{"compound": "Ge3Sb4", "space_group": "#166", "method": "r2SCAN+rVV10", "average volume per atom [Å³/atom]": 28.2}
{"compound": "CuLi2As", "space_group": "#216", "method": "DFT (r2SCAN)", "average volume per atom [Å³/atom]": 13.1}
{"compound": "Pd9Ni2Nb", "space_group": "#164", "method": "DFT (r2SCAN)", "average volume per atom [Å³/atom]": 14.6}
{"compound": "Nb5As4", "space_group": "#87", "method": "DFT-PBEsol", "average volume per atom [Å³/atom]": 18.2}
{"compound": "ScSr4O5", "space_group": "#164", "method": "DFT (r2SCAN)", "average volume per atom [Å³/atom]": 15.5}
{"compound": "La2PdSiO6", "space_group": "P21/c", "method": "DFT (r2SCAN)", "average volume per atom [Å³/atom]": 14.3}
{"compound": "VSb2 (vanadium diantimonide)", "space_group": "#140", "experiment": "volume = 20.18 Å³/atom (293 K, diffraction)", "method": "DFT (r2SCAN)", "average volume per atom [Å³/atom]": 21.4}
{"compound": "La14Cr14O39", "space_group": "C2", "method": "r2SCAN+U", "average volume per atom [Å³/atom]": 12.2}
{"compound": "Sr5GeP2", "space_group": "#5", "method": "DFT (r2SCAN)", "average volume per atom [Å³/atom]": 32.4}
{"compound": "Ru2TiP3", "space_group": "#31", "method": "r2SCAN+rVV10", "average volume per atom [Å³/atom]": 14.1}
{"compound": "anhydrous carnotite (VUKO6)", "experiment": "volume = 15.65 Å³/atom (diffraction)", "method": "r2SCAN+rVV10", "average volume per atom [Å³/atom]": 15.3}
{"compound": "Mn5Cu3LiO12", "space_group": "#24", "method": "r2SCAN+U", "average volume per atom [Å³/atom]": 10.2}
{"compound": "NaMg4", "space_group": "I4/mmm", "method": "DFT (r2SCAN)", "average volume per atom [Å³/atom]": 26.2}
{"compound": "SnGd2O4", "space_group": "#14", "method": "r2SCAN+rVV10", "average volume per atom [Å³/atom]": 15.5}
{"compound": "Sn3InLiCs4", "space_group": "#9", "method": "DFT (r2SCAN)", "average volume per atom [Å³/atom]": 44.5}
{"compound": "Ti2PtO6", "space_group": "#65", "method": "DFT (r2SCAN)", "average volume per atom [Å³/atom]": 10.6}